{"formula": "ZnCdP4", "sg": "Pc", "case": "+1.5% shear strain between [010] and [001]", "xc": "r2SCAN meta-GGA", "elastic strain energy [meV/atom]": 0.578, "shearing stress (τ) [GPa]": 0.573}
{"formula": "RbCdBiBr3Cl3", "sg": "P1", "xc": "HSE06 hybrid DFT", "remark": "without LO-TO splitting", "highest-frequency Γ mode without LO–TO splitting [cm^-1]": 226}
{"formula": "GaAuHf4", "sg": "I422, #97", "xc": "r2SCAN meta-GGA", "ρ × λ parallel to the c axis [10⁻¹⁶ Ω m²]": 7.898}
{"formula": "AuKO2", "sg": "Cmcm, #63", "case": "-1.5% equibiaxial strain in (001)", "xc": "r2SCAN meta-GGA", "longest O bond length in the first coordination shell [Å]": 2.010, "out-of-plane strain ε_⊥ for the (001) orientation [%]": 0.432}
{"formula": "WO3", "sg": "P-421m, #113", "case": "-1.5% equibiaxial strain in (001)", "xc": "WC", "average volume per atom [Å³ per atom]": 13.9, "observed": "unstrained WO3 (P21/c): volume = 13.24 Å³/atom (diffraction)"}
{"formula": "MgCa2Ba", "sg": "P4/mmm, #123", "xc": "MACE-MPA-0 (machine-learned potential)", "G_Hill [GPa]": 10.02, "Young's modulus (Voigt–Reuss–Hill average) [GPa]": 25.16, "elastic modulus C11 [GPa]": 29.02, "elastic modulus C12 [GPa]": 8.30, "elastic modulus C13 [GPa]": 13.76, "elastic modulus C33 [GPa]": 24.50}
{"formula": "AuNa3O", "sg": "Pm-3m, #221", "case": "+1% equibiaxial strain in (001)", "xc": "WC", "calculated bandgap energy [eV]": 0.97}
{"formula": "Rh4CdMg3Ge2", "sg": "Cm, #8", "xc": "PET-OMat-S (machine-learned potential)", "remark": "doubtful: the cell and its end members may not have kept one structure", "mixing energy relative to Mg2Rh2Ge and Cd2Rh2Ge in the Immm structure [meV/atom]": 0.123}
{"formula": "SnTi4GeAs2Te4", "sg": "I-42m, #121", "xc": "rVV10", "enthalpy of formation [eV/atom]": -0.43}
{"formula": "SiC", "sg": "P3m1, #156", "case": "ε_biax = +3% in the (11-20) plane, all other strains zero", "xc": "r2SCAN meta-GGA", "calculated direct gap E_g,dir [eV]": 3.121, "observed": "unstrained SiC (cubic, F-43m): smallest direct gap = 6.0 eV (300 K)"}
{"formula": "Ga2Pd", "sg": "Fm-3m, #225", "xc": "LAK", "enthalpy of formation [eV/atom]": -0.35}
{"formula": "Co4WTa", "sg": "Cmmm, #65", "case": "constrained to the TaWMo4 lattice", "xc": "DFT (PBEsol)", "density of states within about 0.2 eV of the Fermi energy [states/eV per atom]": 1.259, "DOS spin polarization near E_F [%]": -48.56, "maximum site-projected spin moment [μ_B]": 1.042}